DFT results

LiIn2SbS2 in I-4m2 by DFT-r2SCAN -> mass per unit volume 4.417 g/cc, average nearest-neighbour interatomic distance 2.539 Å, cell length a 4.311 Å, lattice parameter c 17.09 Å, mean Sb-site bond distance (CN = 4) 2.767 Å
monoclinic In<sub>4</sub>NSbPAs in Cm, no. 8 by DFT-r2SCAN -> lowest zone-center optical phonon frequency (negative if imaginary) 40.92 cm-1
BaCaCdO3 in Cmcm by r2SCAN0 -> calculated electronic band gap 4.48 eV
K2Al2Po3Te in Fmm2 by PET-MAD-S 1.6 (machine-learned potential) -> formation energy per atom -0.80 eV/atom
Ag2CdGeSeTe3 in Cm, +2% uniaxial strain along [100] by DFT-PBEsol -> mean atomic volume 29.9 Å^3/atom
tetragonal MgCu<sub>2</sub>SiSe<sub>4</sub> in I-42m, no. 121 by BEEF-vdW -> mean atomic volume 23.1 Å^3/atom; vs observed: MgCu2SiSe4 (Pmn21): volume 21.98 Å³/atom (293 K, diffraction)
trigonal Ba<sub>3</sub>Al<sub>3</sub>Ge<sub>2</sub>SbO<sub>14</sub> in P321, no. 150 by SevenNet-l3i5+D3(BJ) (machine-learned potential) -> formation energy per atom -2.59 eV/atom
orthorhombic GaAl<sub>4</sub>As<sub>4</sub>Sb in Imm2, no. 44, constrained to the InAl<sub>4</sub>As<sub>4</sub>Sb lattice by vdW-DF3-opt1 -> calculated electronic band gap 0.76 eV
rhombohedral GaIn<sub>4</sub>As<sub>3</sub>Bi<sub>2</sub> in R3m, no. 160 by PET-MAD-S 1.6 (machine-learned potential) -> C44 21.30 GPa, ν (Hill average) 0.289, v<sub>L</sub> (polycrystal) 3.533 km/s, transverse sound velocity v<sub>t</sub> of the polycrystalline aggregate 1.923 km/s, Debye temperature (elastic) 203.4 K
Sc2O2S in C2/c by SevenNet-l3i5 (machine-learned potential) -> mean atomic volume 14.2 Å^3/atom; vs observed: Sc2O2S (P63/mmc): volume 13.43 Å³/atom (diffraction)
orthorhombic KH<sub>2</sub>I in Pmmn, no. 59 by BEEF-vdW (remark: doubtful: it relaxed to a cell whose proportions differ from the given one's by over 8%) -> mean atomic volume 32.1 Å^3/atom
rhombohedral Pd<sub>3</sub>O<sub>8</sub> in R-3, no. 148 by DFT-PBEsol -> lowest zone-center optical phonon frequency (negative if imaginary) 132.0 cm-1